Relaxed structures from a DFT study of Pt on Hf's site in HfZrO4 (Cmmm)

They can include metastable forms and reference structures, such as a clean host or a free molecule. Learned potentials proposed many of the starting structures, and made any amorphous part.

A periodic cell (Hf11O48PtZr12), relaxed in HSE06 with forces of up to 0.12 eV/Å left:
72
Lattice="6.855 -6.8707 0 -6.855 -6.8707 0 0 0 -9.7154" pbc="T T T"
O 0 -12.441 -8.154
O 0 -1.304 -8.155
Zr 0 -10.323 -8.112
O -3.429 -8.979 -8.095
O 3.43 -8.978 -8.096
O 0.001 -8.206 -8.099
Zr -3.463 -6.873 -8.099
Zr 3.464 -6.872 -8.097
O 0.001 -5.539 -8.101
O -3.428 -4.767 -8.095
O 3.43 -4.766 -8.096
Zr 0 -3.418 -8.109
Hf 0 -13.739 -6.497
O -1.329 -10.33 -6.483
O 1.331 -10.33 -6.483
O -4.767 -6.872 -6.471
O -2.099 -6.872 -6.49
Hf 0 -6.869 -6.483
O 2.101 -6.872 -6.49
O 4.767 -6.873 -6.469
Hf -3.427 -3.436 -6.48
O -1.329 -3.414 -6.483
O 1.331 -3.414 -6.483
Hf 3.429 -3.437 -6.479
O 0.001 -12.423 -4.859
Zr 0.001 -10.316 -4.858
O -3.413 -8.978 -4.858
O 3.414 -8.978 -4.858
O 0.001 -8.205 -4.858
Zr -3.413 -6.873 -4.859
Zr 3.415 -6.872 -4.856
O 0.001 -5.54 -4.858
O -3.413 -4.766 -4.859
O 3.415 -4.767 -4.858
Zr 0.001 -3.427 -4.859
O 0.001 -1.321 -4.858
O -1.329 -10.33 -3.233
O 1.33 -10.331 -3.233
O -4.765 -6.871 -3.247
O -2.1 -6.872 -3.226
Hf 0.002 -6.873 -3.234
O 2.1 -6.872 -3.226
O 4.768 -6.872 -3.246
Hf -3.427 -3.437 -3.236
O -1.329 -3.414 -3.234
O 1.33 -3.414 -3.234
Hf 3.428 -3.437 -3.237
Hf 0.002 -0.002 -3.216
O 0.001 -12.441 -1.562
Zr 0 -10.323 -1.604
O -3.428 -8.978 -1.621
O 3.429 -8.978 -1.621
O 0.001 -8.206 -1.617
Zr -3.462 -6.873 -1.617
Zr 3.465 -6.872 -1.616
O 0.001 -5.538 -1.616
O -3.427 -4.766 -1.62
O 3.429 -4.766 -1.621
Zr 0.001 -3.422 -1.607
O 0.002 -1.303 -1.561
O -1.336 -10.297 -0.001
O 1.338 -10.298 0
O -4.831 -6.872 0.001
O -2.121 -6.872 0
Hf 0.001 -6.872 0.001
O 2.123 -6.872 -0.001
O 4.832 -6.873 -0.002
Hf -3.427 -3.436 0
O -1.335 -3.446 -0.001
O 1.337 -3.447 0
Hf 3.428 -3.437 -0.001
Pt 0.001 0 0

A periodic cell (Hf11O48PtZr12, charge -1, net moment 1 μB), relaxed in HSE06 with forces of up to 0.14 eV/Å left:
72
Lattice="6.855 -6.8707 0 -6.855 -6.8707 0 0 0 -9.7154" pbc="T T T"
O -1.337 -10.291 -9.709
O 1.339 -10.291 -9.708
Zr 0 -10.31 -8.087
O -3.434 -8.975 -8.103
O 3.437 -8.975 -8.103
O 0 -8.178 -8.097
Zr -3.47 -6.867 -8.105
Zr 3.474 -6.866 -8.104
O 0 -5.527 -8.102
O -3.438 -4.76 -8.089
O 3.441 -4.76 -8.089
Zr 0.001 -3.4 -8.113
O 0 -1.308 -8.133
O -0.001 -12.297 -7.905
Hf 0.002 -13.732 -6.503
Hf -3.423 -10.291 -6.477
Hf 3.424 -10.291 -6.477
O -1.346 -10.239 -6.452
O 1.348 -10.24 -6.453
O -4.755 -6.896 -6.468
O -2.099 -6.87 -6.489
Hf 0.001 -6.867 -6.482
O 2.101 -6.87 -6.489
O 4.757 -6.897 -6.467
O -1.333 -3.421 -6.488
O 1.334 -3.421 -6.489
O 0.001 -12.407 -4.863
Zr 0.001 -10.321 -4.858
O 0.001 -8.196 -4.852
Zr -3.412 -6.872 -4.858
Zr 3.413 -6.872 -4.858
O 0.001 -5.548 -4.863
O -3.436 -4.767 -4.873
O 3.439 -4.767 -4.873
Zr 0.001 -3.423 -4.859
O 0 -1.337 -4.854
O -3.437 -8.977 -4.843
O 3.438 -8.977 -4.843
O -1.346 -3.504 -3.263
O 1.348 -3.505 -3.264
O -1.333 -10.323 -3.227
O 1.334 -10.323 -3.228
O -2.1 -6.874 -3.227
Hf 0.001 -6.878 -3.234
O 2.101 -6.874 -3.228
O -4.755 -6.847 -3.249
O 4.756 -6.848 -3.248
Hf -3.422 -3.453 -3.239
Hf 3.425 -3.453 -3.239
Hf 0 -0.012 -3.214
O 0.003 -1.447 -1.811
O 0.002 -12.436 -1.583
Zr 0.001 -10.344 -1.603
O -3.439 -8.985 -1.627
O 3.44 -8.985 -1.627
O 0.002 -8.217 -1.614
Zr -3.473 -6.878 -1.611
Zr 3.472 -6.877 -1.611
O 0.001 -5.566 -1.619
O -3.435 -4.769 -1.613
O 3.436 -4.769 -1.613
Zr 0.002 -3.434 -1.629
O -4.801 -6.872 0.001
O -2.116 -6.872 -0.001
Hf 0.001 -6.872 0
O 2.117 -6.872 0
O 4.802 -6.872 -0.001
O -1.337 -3.453 -0.008
O 1.339 -3.453 -0.007
Hf -3.427 -3.437 0
Hf 3.428 -3.437 0
Pt 0.001 -0.001 0

A periodic cell (Hf11O48PtZr12, charge -2), relaxed in HSE06 with forces of up to 0.23 eV/Å left:
72
Lattice="6.855 -6.8707 0 -6.855 -6.8707 0 0 0 -9.7154" pbc="T T T"
O -1.342 -10.283 -9.713
O 1.344 -10.283 -9.711
Zr 0 -10.255 -8.098
O -3.449 -8.97 -8.116
O 3.451 -8.97 -8.116
O 0 -8.143 -8.094
Zr -3.479 -6.86 -8.112
Zr 3.486 -6.861 -8.112
O 0 -5.521 -8.103
O -3.455 -4.751 -8.081
O 3.458 -4.752 -8.081
Zr 0 -3.39 -8.095
O -0.001 -1.313 -8.127
O -0.003 -12.103 -7.578
Hf -3.418 -10.269 -6.474
Hf 3.42 -10.269 -6.474
O -4.748 -6.915 -6.472
O -2.105 -6.868 -6.487
Hf 0.001 -6.858 -6.468
O 2.106 -6.867 -6.488
O 4.751 -6.915 -6.471
O -1.335 -3.428 -6.482
O 1.337 -3.428 -6.483
Hf 0.002 -0.007 -6.526
O -1.37 -10.113 -6.429
O 1.372 -10.116 -6.43
Zr 0.001 -10.348 -4.882
Zr -3.413 -6.871 -4.855
Zr 3.416 -6.872 -4.858
O 0 -5.556 -4.872
O -3.48 -4.768 -4.894
O 3.484 -4.769 -4.894
O 0 -1.337 -4.88
O 0.001 -12.408 -4.834
O -3.48 -8.975 -4.822
O 3.48 -8.975 -4.822
O 0.001 -8.189 -4.843
Zr 0 -3.4 -4.836
O -1.371 -3.624 -3.287
O 1.374 -3.63 -3.29
O -1.333 -10.316 -3.232
O 1.335 -10.315 -3.232
O -2.104 -6.877 -3.227
Hf -0.001 -6.888 -3.246
O 2.105 -6.876 -3.229
Hf 6.854 -6.869 -3.191
O -4.75 -6.828 -3.245
O 4.751 -6.831 -3.243
Hf -3.42 -3.475 -3.242
Hf 3.422 -3.474 -3.242
O 0.011 -1.64 -2.131
O 0.002 -12.432 -1.587
Zr 0.002 -10.357 -1.616
O -3.459 -8.992 -1.635
O 3.458 -8.992 -1.635
O 0.002 -8.224 -1.614
Zr -3.485 -6.883 -1.607
Zr 3.481 -6.883 -1.605
O 0.003 -5.599 -1.621
O -3.449 -4.774 -1.601
O 3.449 -4.774 -1.601
Zr 0.001 -3.489 -1.626
O -4.796 -6.872 0.001
O -2.116 -6.872 -0.002
Hf 0 -6.873 -0.002
O 2.116 -6.871 0.001
O 4.797 -6.872 -0.002
O -1.338 -3.461 -0.005
O 1.34 -3.462 -0.003
Hf -3.426 -3.437 -0.001
Hf 3.428 -3.437 -0.001
Pt 0 -0.002 0

A periodic cell (Hf11O48PtZr12, charge -3, net moment 1 μB), relaxed in HSE06 with forces of up to 0.17 eV/Å left:
72
Lattice="6.855 -6.8707 0 -6.855 -6.8707 0 0 0 -9.7154" pbc="T T T"
O -1.34 -3.476 -9.714
O 1.352 -3.476 -9.713
Zr 0.006 -10.268 -8.108
O -3.445 -8.978 -8.108
O 3.458 -8.977 -8.108
O 0.006 -8.156 -8.091
Zr -3.468 -6.864 -8.12
Zr 3.482 -6.864 -8.12
O 0.005 -5.546 -8.094
O -3.448 -4.752 -8.082
O 3.462 -4.752 -8.082
Zr 0.006 -3.405 -8.081
O 0.005 -1.423 -7.974
O 0.008 -12.104 -7.585
Hf -3.417 -10.28 -6.473
Hf 3.428 -10.28 -6.473
O -4.736 -6.906 -6.47
O -2.09 -6.872 -6.472
Hf 0.007 -6.861 -6.468
O 2.103 -6.872 -6.473
O 4.75 -6.905 -6.471
O -1.338 -3.482 -6.458
O 1.351 -3.482 -6.459
Hf 0.007 -0.017 -6.532
O -1.367 -10.118 -6.436
O 1.379 -10.117 -6.435
Zr 0.006 -10.349 -4.889
Zr -3.409 -6.873 -4.857
Zr 3.421 -6.873 -4.858
O 0.006 -5.555 -4.871
O -3.486 -4.769 -4.886
O 3.499 -4.768 -4.886
O 0.007 -1.344 -4.883
O 0.005 -12.402 -4.834
O -3.486 -8.978 -4.83
O 3.499 -8.978 -4.83
O 0.005 -8.191 -4.846
Zr 0.006 -3.396 -4.824
O -1.339 -10.262 -3.256
O 1.351 -10.262 -3.256
O -1.369 -3.63 -3.281
O 1.381 -3.631 -3.281
Hf 0.005 -13.726 -3.182
O -2.09 -6.874 -3.243
Hf 0.006 -6.883 -3.249
O 2.102 -6.874 -3.244
O -4.738 -6.841 -3.245
O 4.749 -6.841 -3.245
Hf -3.418 -3.467 -3.243
Hf 3.43 -3.468 -3.242
O 0.006 -1.646 -2.138
O 0.006 -12.32 -1.743
Zr 0.007 -10.338 -1.634
O -3.45 -8.994 -1.634
O 3.462 -8.994 -1.634
O 0.007 -8.2 -1.622
Zr -3.47 -6.882 -1.597
Zr 3.479 -6.882 -1.596
O 0.006 -5.59 -1.625
O -3.445 -4.769 -1.607
O 3.457 -4.769 -1.607
Zr 0.007 -3.48 -1.608
Hf -3.421 -10.309 -0.001
O -1.341 -10.269 -0.002
O 1.353 -10.269 -0.002
Pt -6.849 -6.871 -0.004
O -4.687 -6.872 0
O -2.079 -6.874 0
Hf 0.006 -6.873 0
O 2.091 -6.873 0
O 4.698 -6.873 -0.001
Hf -3.422 -3.438 0

A periodic cell (Hf11O48PtZr12, charge -4), relaxed in HSE06 with forces of up to 0.30 eV/Å left:
72
Lattice="6.855 -6.8707 0 -6.855 -6.8707 0 0 0 -9.7154" pbc="T T T"
Hf -3.439 -10.271 -9.709
O 1.342 -10.253 -9.702
Hf 3.421 -10.288 -9.713
O -1.372 -10.119 -9.664
O -1.348 -3.45 -9.703
O 1.335 -3.457 -9.712
O 4.675 -6.98 -9.517
Zr -0.005 -10.336 -8.08
O -3.49 -8.993 -8.063
O 3.388 -9.006 -8.058
O 0.044 -8.184 -8.065
Zr -3.537 -6.88 -8.147
Zr 3.318 -6.894 -8.077
O 0.012 -5.57 -8.108
O -3.456 -4.764 -8.11
O 3.43 -4.765 -8.114
Zr 0.005 -3.398 -8.092
O 0.003 -12.274 -7.89
O 0.025 -1.49 -7.833
Hf 6.812 -6.87 -6.552
O -1.356 -10.237 -6.452
O -4.757 -6.858 -6.456
O -2.107 -6.873 -6.501
Hf -0.055 -6.853 -6.475
O 4.703 -6.866 -6.475
O -1.363 -3.552 -6.457
Hf -3.433 -3.479 -6.465
Hf 3.425 -3.471 -6.472
O 1.346 -10.252 -6.437
O 2.041 -6.866 -6.428
O 1.352 -3.552 -6.439
O 0.001 -12.394 -4.858
O -3.436 -9.005 -4.869
O 3.467 -8.994 -4.882
O -0.044 -8.203 -4.864
Zr -3.393 -6.887 -4.857
O 3.47 -4.779 -4.85
Zr -0.012 -3.409 -4.85
O 0 -1.362 -4.868
Zr 0.009 -10.344 -4.839
Zr 3.395 -6.883 -4.839
O -0.014 -5.565 -4.843
O -3.489 -4.777 -4.828
O 1.353 -10.113 -3.283
O -4.71 -6.998 -3.31
O 4.761 -6.933 -3.344
O 1.355 -3.592 -3.288
O -1.37 -3.539 -3.272
O -1.355 -10.34 -3.22
Hf 3.413 -10.277 -3.233
O -2.076 -6.876 -3.24
Hf 0.022 -6.894 -3.231
O 2.124 -6.876 -3.202
Hf 3.399 -3.438 -3.239
Hf 0.014 -0.017 -3.192
O 0.632 -12.213 -1.967
O 0.102 -1.583 -1.973
Zr -0.023 -10.352 -1.597
O -3.443 -8.987 -1.639
O 3.498 -8.961 -1.61
O -0.002 -8.224 -1.627
Zr -3.523 -6.851 -1.601
Zr 3.624 -6.828 -1.574
O -0.007 -5.595 -1.616
O -3.424 -4.737 -1.62
O 3.381 -4.746 -1.603
Zr -0.012 -3.454 -1.621
Pt -0.714 -12.946 -0.723
O -4.674 -6.904 -0.015
O -2.088 -6.892 -0.005
Hf -0.013 -6.91 -0.001
O 2.086 -6.884 -0.038

A periodic cell (Hf11O48PtZr12, charge +2, net moment 2 μB), relaxed in DD-RSH-CAM with forces of up to 0.20 eV/Å left:
72
Lattice="6.855 -6.8707 0 -6.855 -6.8707 0 0 0 -9.7154" pbc="T T T"
O -1.315 -10.297 -9.714
O 1.345 -10.276 -9.714
O 1.337 -3.458 -9.696
O -1.307 -3.433 -9.697
O 0.036 -1.268 -8.251
O 0.039 -12.461 -8.161
Zr 0.018 -10.322 -8.107
O -3.435 -8.976 -8.096
O 3.466 -8.945 -8.116
O 0.003 -8.215 -8.089
Zr -3.441 -6.863 -8.097
O 0.003 -5.609 -8.101
O -3.415 -4.757 -8.096
O 3.446 -4.79 -8.115
Zr 0.014 -3.634 -8.106
Zr 3.285 -6.866 -8.012
Hf -3.409 -10.304 -6.479
O -1.309 -10.347 -6.481
O 1.338 -10.325 -6.475
O -4.802 -6.889 -6.498
O -2.133 -6.878 -6.487
O 4.762 -6.877 -6.513
Hf -3.415 -3.428 -6.478
O -1.303 -3.4 -6.509
O 1.33 -3.415 -6.507
Hf -0.014 -13.603 -6.386
Hf -0.057 -6.914 -6.449
O 2.075 -6.878 -6.448
O -3.412 -8.985 -4.861
O 3.438 -8.97 -4.861
Zr -3.469 -6.875 -4.859
Zr 3.485 -6.874 -4.856
O -0.035 -5.536 -4.875
O -3.408 -4.761 -4.866
O 3.432 -4.775 -4.867
Zr 0.012 -3.406 -4.861
O -0.018 -1.286 -4.863
O -0.014 -12.401 -4.811
Zr 0.014 -10.272 -4.843
O -0.036 -8.193 -4.843
O 2.073 -6.861 -3.276
Hf -3.417 -10.313 -3.242
O -1.314 -10.337 -3.223
O 1.343 -10.316 -3.228
O -4.784 -6.872 -3.245
O -2.134 -6.86 -3.239
O 4.744 -6.871 -3.219
Hf -0.059 -6.824 -3.248
Hf -3.406 -3.436 -3.241
O -1.304 -3.405 -3.231
O 1.332 -3.425 -3.236
Hf -0.011 -0.031 -3.176
Zr 3.294 -6.87 -1.717
Zr 0.017 -10.309 -1.607
O -3.431 -8.984 -1.626
O 3.462 -8.949 -1.605
O 0.003 -8.2 -1.644
Zr -3.461 -6.871 -1.635
O 0.003 -5.552 -1.602
O -3.419 -4.757 -1.621
O 3.449 -4.79 -1.6
Zr 0.018 -3.438 -1.604
O 0.041 -12.451 -1.529
O 0.042 -1.295 -1.536
Hf -3.415 -10.29 -0.002
O -4.833 -6.86 -0.004
O -2.135 -6.888 -0.008
Hf -0.038 -6.946 -0.025
O 2.113 -6.888 -0.004
Pt -6.797 -6.848 -0.013
O 4.948 -6.85 -0.009
Hf -3.419 -3.438 -0.004

A periodic cell (Hf11O48PtZr12, charge +1, net moment 1 μB), relaxed in DD-RSH-CAM with forces of up to 0.18 eV/Å left:
72
Lattice="6.855 -6.8707 0 -6.855 -6.8707 0 0 0 -9.7154" pbc="T T T"
O 0.001 -12.458 -8.172
O 0.001 -1.287 -8.169
Zr 0.001 -10.309 -8.11
O -3.444 -8.971 -8.101
O 3.446 -8.972 -8.101
O 0 -8.199 -8.101
Zr -3.426 -6.872 -8.068
Zr 3.426 -6.872 -8.066
O 0.001 -5.545 -8.1
O -3.445 -4.772 -8.101
O 3.446 -4.773 -8.101
Zr 0.001 -3.434 -8.113
O -1.325 -10.327 -6.484
O 1.327 -10.328 -6.484
O -4.759 -6.872 -6.473
O -2.11 -6.872 -6.489
Hf 0.001 -6.872 -6.478
O 2.11 -6.872 -6.489
O 4.763 -6.872 -6.474
Hf -3.427 -3.436 -6.477
O -1.325 -3.417 -6.485
O 1.326 -3.417 -6.485
Hf 3.428 -3.437 -6.478
Hf 0.001 0 -6.485
O 0.001 -12.423 -4.858
Zr 0.001 -10.312 -4.858
O -3.412 -8.979 -4.858
O 3.413 -8.979 -4.858
O 0.001 -8.197 -4.858
Zr -3.435 -6.872 -4.857
Zr 3.437 -6.872 -4.859
O 0.001 -5.547 -4.858
O -3.411 -4.765 -4.858
O 3.412 -4.765 -4.858
Zr 0.001 -3.431 -4.858
O 0.001 -1.32 -4.858
O -1.325 -10.327 -3.232
O 1.327 -10.327 -3.232
O -4.761 -6.872 -3.242
O -2.108 -6.872 -3.227
Hf 0.001 -6.872 -3.238
O 2.111 -6.872 -3.227
O 4.761 -6.872 -3.243
Hf -3.426 -3.437 -3.238
O -1.325 -3.417 -3.231
O 1.327 -3.417 -3.231
Hf 3.429 -3.436 -3.238
Hf 0.001 -0.001 -3.231
Zr 0.001 -10.31 -1.606
O -3.444 -8.971 -1.615
O 3.446 -8.971 -1.615
O 0.001 -8.199 -1.615
Zr -3.424 -6.872 -1.65
Zr 3.427 -6.872 -1.649
O 0.001 -5.544 -1.616
O -3.445 -4.773 -1.615
O 3.446 -4.773 -1.615
Zr 0 -3.434 -1.604
O 0.001 -12.458 -1.544
O 0.001 -1.287 -1.547
O -1.329 -10.289 0
O 1.331 -10.289 0
O -4.931 -6.872 -0.001
O -2.144 -6.872 -0.001
Hf 0.001 -6.871 0
O 2.146 -6.872 0
O 4.933 -6.872 0
O -1.331 -3.455 0
O 1.333 -3.455 -0.001
Hf -3.427 -3.436 -0.001
Hf 3.428 -3.437 -0.001
Pt 0.001 -0.006 -0.001

A periodic cell (Hf11O48PtZr12), relaxed in DD-RSH-CAM with forces of up to 0.17 eV/Å left:
72
Lattice="6.855 -6.8707 0 -6.855 -6.8707 0 0 0 -9.7154" pbc="T T T"
O 0 -12.445 -8.159
O 0 -1.3 -8.16
Zr 0 -10.323 -8.114
O -3.432 -8.981 -8.095
O 3.433 -8.98 -8.096
O 0.001 -8.203 -8.099
Zr -3.466 -6.873 -8.1
Zr 3.466 -6.872 -8.098
O 0.001 -5.542 -8.101
O -3.431 -4.765 -8.096
O 3.432 -4.763 -8.096
Zr 0 -3.417 -8.111
Hf -0.001 -13.74 -6.501
O -1.323 -10.329 -6.484
O 1.325 -10.329 -6.484
O -4.763 -6.872 -6.472
O -2.105 -6.872 -6.49
Hf 0 -6.87 -6.483
O 2.107 -6.872 -6.49
O 4.763 -6.872 -6.47
Hf -3.427 -3.436 -6.481
O -1.324 -3.414 -6.484
O 1.326 -3.415 -6.484
Hf 3.429 -3.437 -6.479
O 0.001 -12.428 -4.859
Zr 0.001 -10.318 -4.858
O -3.414 -8.98 -4.858
O 3.415 -8.981 -4.858
O 0.001 -8.203 -4.858
Zr -3.416 -6.873 -4.859
Zr 3.417 -6.872 -4.856
O 0.001 -5.542 -4.858
O -3.414 -4.764 -4.859
O 3.416 -4.764 -4.858
Zr 0.001 -3.426 -4.859
O 0.001 -1.317 -4.858
O -1.324 -10.329 -3.232
O 1.325 -10.33 -3.232
O -4.761 -6.871 -3.245
O -2.106 -6.872 -3.226
Hf 0.002 -6.873 -3.234
O 2.106 -6.872 -3.226
O 4.765 -6.872 -3.245
Hf -3.427 -3.437 -3.236
O -1.324 -3.415 -3.233
O 1.325 -3.415 -3.233
Hf 3.428 -3.437 -3.236
Hf 0.002 -0.002 -3.212
O 0.001 -12.445 -1.557
Zr 0 -10.324 -1.602
O -3.431 -8.98 -1.621
O 3.432 -8.981 -1.62
O 0.001 -8.204 -1.617
Zr -3.464 -6.873 -1.616
Zr 3.467 -6.872 -1.615
O 0.001 -5.54 -1.616
O -3.43 -4.764 -1.62
O 3.432 -4.764 -1.621
Zr 0.001 -3.421 -1.605
O 0.002 -1.298 -1.556
O -1.333 -10.295 -0.001
O 1.335 -10.296 0
O -4.833 -6.872 0.001
O -2.128 -6.872 0
Hf 0.001 -6.873 0.001
O 2.13 -6.872 -0.001
O 4.834 -6.873 -0.002
Hf -3.427 -3.436 0
O -1.331 -3.449 -0.001
O 1.333 -3.449 0
Hf 3.428 -3.437 -0.001
Pt 0 0 0

A periodic cell (Hf11O48PtZr12, charge -1, net moment 1 μB), relaxed in DD-RSH-CAM with forces of up to 0.22 eV/Å left:
72
Lattice="6.855 -6.8707 0 -6.855 -6.8707 0 0 0 -9.7154" pbc="T T T"
O -1.333 -10.29 -9.707
O 1.334 -10.291 -9.706
Zr 0 -10.313 -8.083
O -3.435 -8.977 -8.103
O 3.438 -8.977 -8.103
O 0 -8.176 -8.097
Zr -3.472 -6.867 -8.105
Zr 3.476 -6.866 -8.105
O 0 -5.529 -8.102
O -3.438 -4.757 -8.089
O 3.441 -4.757 -8.089
Zr 0.001 -3.397 -8.116
O 0 -1.302 -8.132
O -0.001 -12.295 -7.903
Hf 0.001 -13.725 -6.504
Hf -3.423 -10.292 -6.478
Hf 3.425 -10.292 -6.478
O 1.345 -10.242 -6.45
O -4.75 -6.894 -6.468
O -2.104 -6.87 -6.488
Hf 0.001 -6.867 -6.483
O 2.106 -6.87 -6.489
O 4.751 -6.894 -6.468
O -1.327 -3.421 -6.49
O 1.329 -3.421 -6.491
O -1.343 -10.241 -6.45
O 0.001 -12.409 -4.858
Zr 0.001 -10.322 -4.857
O 0.001 -8.194 -4.851
Zr -3.414 -6.872 -4.858
Zr 3.416 -6.872 -4.858
O 0.001 -5.55 -4.864
O -3.435 -4.764 -4.872
O 3.437 -4.764 -4.872
Zr 0.001 -3.422 -4.86
O 0 -1.335 -4.858
O -3.436 -8.98 -4.844
O 3.437 -8.98 -4.843
O -1.343 -3.502 -3.265
O 1.344 -3.503 -3.266
O -1.327 -10.323 -3.225
O 1.329 -10.323 -3.225
O -2.105 -6.874 -3.228
Hf 0.001 -6.877 -3.233
O 2.106 -6.875 -3.228
O 4.751 -6.85 -3.248
O -4.75 -6.85 -3.248
Hf -3.423 -3.452 -3.239
Hf 3.425 -3.452 -3.239
Hf 0 -0.019 -3.212
O 0.003 -1.449 -1.813
O 0.002 -12.443 -1.584
Zr 0.001 -10.347 -1.599
O -3.439 -8.987 -1.627
O 3.44 -8.987 -1.627
O 0.002 -8.215 -1.614
Zr -3.474 -6.878 -1.611
Zr 3.473 -6.877 -1.611
O 0.001 -5.568 -1.619
O -3.436 -4.767 -1.613
O 3.437 -4.766 -1.613
Zr 0.002 -3.431 -1.633
O -4.797 -6.872 0
O -2.121 -6.872 -0.001
Hf 0.001 -6.872 0
O 2.123 -6.872 0
O 4.798 -6.872 -0.001
O -1.333 -3.454 -0.01
O 1.334 -3.454 -0.009
Hf -3.427 -3.437 0
Hf 3.428 -3.437 0
Pt 0.001 -0.001 0

A periodic cell (Hf11O48PtZr12, charge -2), relaxed in DD-RSH-CAM with forces of up to 0.20 eV/Å left:
72
Lattice="6.855 -6.8707 0 -6.855 -6.8707 0 0 0 -9.7154" pbc="T T T"
O -1.337 -10.285 -9.708
O 1.338 -10.285 -9.706
Zr 0 -10.259 -8.089
O -3.447 -8.974 -8.114
O 3.45 -8.974 -8.114
O 0 -8.144 -8.095
Zr -3.479 -6.861 -8.113
Zr 3.485 -6.862 -8.113
O 0 -5.522 -8.104
O 3.455 -4.75 -8.082
O -3.453 -4.75 -8.082
Zr 0 -3.384 -8.099
O 0 -1.307 -8.117
O -0.002 -12.102 -7.577
Hf -3.418 -10.271 -6.474
Hf 3.42 -10.271 -6.474
Hf -6.853 -6.87 -6.521
O -4.742 -6.911 -6.473
O -2.109 -6.869 -6.486
Hf 0.001 -6.86 -6.47
O 2.11 -6.868 -6.487
O 4.744 -6.911 -6.473
O -1.331 -3.428 -6.486
O 1.333 -3.427 -6.486
O -1.367 -10.122 -6.423
O 1.369 -10.124 -6.424
Zr 0.001 -10.347 -4.878
Zr -3.416 -6.871 -4.855
Zr 3.418 -6.872 -4.858
O 0 -5.56 -4.874
O -3.476 -4.766 -4.892
O 3.479 -4.766 -4.892
O 0 -1.337 -4.885
O 0.001 -12.407 -4.829
O -3.476 -8.977 -4.824
O 3.476 -8.978 -4.824
O 0.001 -8.184 -4.842
Zr 0 -3.401 -4.84
O -1.369 -3.616 -3.293
O 1.371 -3.622 -3.296
O -1.329 -10.317 -3.228
O 1.33 -10.316 -3.228
O -2.108 -6.877 -3.229
Hf -0.001 -6.886 -3.244
O 2.11 -6.875 -3.23
O -4.744 -6.833 -3.244
O 4.744 -6.835 -3.242
Hf -3.42 -3.472 -3.242
Hf 3.422 -3.472 -3.242
Hf -0.001 -0.006 -3.196
O 0.011 -1.64 -2.132
O 0.002 -12.438 -1.598
Zr 0.002 -10.363 -1.612
O -3.456 -8.994 -1.634
O 3.455 -8.994 -1.634
O 0.002 -8.223 -1.613
Zr -3.485 -6.882 -1.606
Zr 3.481 -6.882 -1.604
O 0.003 -5.599 -1.621
O -3.447 -4.771 -1.602
O 3.447 -4.77 -1.603
Zr 0.001 -3.485 -1.636
O -4.784 -6.872 0.001
O -2.118 -6.872 -0.002
Hf 0 -6.873 -0.002
O 2.119 -6.871 0
O 4.786 -6.872 -0.001
O -1.332 -3.46 -0.01
O 1.334 -3.461 -0.008
Hf -3.426 -3.437 -0.001
Hf 3.428 -3.437 -0.001
Pt 0.001 -0.002 0

A periodic cell (Hf11O48PtZr12, charge -3, net moment 1 μB), relaxed in DD-RSH-CAM with forces of up to 0.19 eV/Å left:
72
Lattice="6.855 -6.8707 0 -6.855 -6.8707 0 0 0 -9.7154" pbc="T T T"
Zr 0.005 -10.274 -8.098
O -3.439 -8.981 -8.105
O 3.451 -8.981 -8.105
O 0.007 -8.158 -8.089
Zr -3.45 -6.865 -8.113
Zr 3.464 -6.865 -8.113
O 0.006 -5.552 -8.092
O -3.444 -4.75 -8.085
O 3.456 -4.751 -8.085
Zr 0.006 -3.409 -8.079
O 0.005 -1.435 -7.934
O 0.007 -12.115 -7.596
Hf -3.418 -10.285 -6.472
Hf 3.43 -10.285 -6.471
O -4.731 -6.896 -6.478
O -2.09 -6.873 -6.462
Hf 0.006 -6.863 -6.465
O 2.102 -6.873 -6.463
O 4.742 -6.896 -6.478
O -1.337 -3.486 -6.461
O 1.349 -3.486 -6.461
Hf 0.006 -0.013 -6.518
O -1.363 -10.136 -6.431
O 1.376 -10.136 -6.431
Zr 0.006 -10.346 -4.883
Zr -3.415 -6.874 -4.859
Zr 3.427 -6.873 -4.858
O 0.006 -5.556 -4.87
O -3.482 -4.767 -4.88
O 3.494 -4.767 -4.88
O 0.006 -1.347 -4.886
O 0.006 -12.398 -4.83
O -3.482 -8.979 -4.836
O 3.494 -8.979 -4.836
O 0.006 -8.19 -4.847
Zr 0.006 -3.397 -4.834
O -1.337 -10.26 -3.255
O 1.349 -10.26 -3.256
O -2.091 -6.873 -3.253
Hf 0.005 -6.882 -3.252
O 2.102 -6.872 -3.254
O -1.362 -3.612 -3.285
O 1.375 -3.613 -3.285
Hf -6.849 -6.864 -3.197
O -4.73 -6.849 -3.238
O 4.743 -6.848 -3.238
Hf -3.416 -3.46 -3.244
Hf 3.429 -3.461 -3.245
O 0.007 -1.634 -2.124
O 0.007 -12.309 -1.785
Zr 0.006 -10.334 -1.636
O -3.443 -8.997 -1.631
O 3.455 -8.996 -1.631
O 0.007 -8.193 -1.624
Zr -3.451 -6.882 -1.602
Zr 3.462 -6.882 -1.603
O 0.006 -5.588 -1.626
O -3.44 -4.765 -1.611
O 3.452 -4.764 -1.61
Zr 0.006 -3.472 -1.616
Hf -3.421 -10.308 0.001
O -1.333 -10.279 0
O 1.346 -10.279 0
Pt -6.849 -6.871 -0.003
O -4.645 -6.872 0
O -2.074 -6.873 0
Hf 0.006 -6.873 0.001
O 2.086 -6.873 -0.001
O 4.657 -6.872 -0.001
O -1.334 -3.467 0
O 1.346 -3.467 0
Hf -3.421 -3.437 0
